DFT results

We ran r2SCAN on CoFeMnGe [F-43m, cubic] and found that its total magnetic moment per atom is 1.01 μB per atom. When CoFeMnGe (F-43m) is measured, the saturation moment per atom is 1.052 μB (5 K, SQUID magnetometry).
When FeBr2 [C2/m, monoclinic] is calculated with r2SCAN+U+rVV10, the total magnetic moment per atom is 0.00 μB per atom. In experiments on FeBr2 (P-3m1), the saturation moment per atom is 1.416 μB (in a saturating field, 4.2 K, magnetization above the metamagnetic transition at 3.15 T).
When MnGe [C2/m, monoclinic] is calculated with r2SCAN, the total magnetic moment per atom is 0.00 μB per atom. Experiment gives MnGe (B20, P213) a saturation moment per atom of 0.95 μB (in a saturating field, 5 K, approximate; field-induced technical saturation above about 13 T, helimagnet, magnetization curves).
When IrCo5Ti6 [Immm, orthorhombic] is calculated with r2SCAN, the total magnetic moment per atom is 0.45 μB per atom.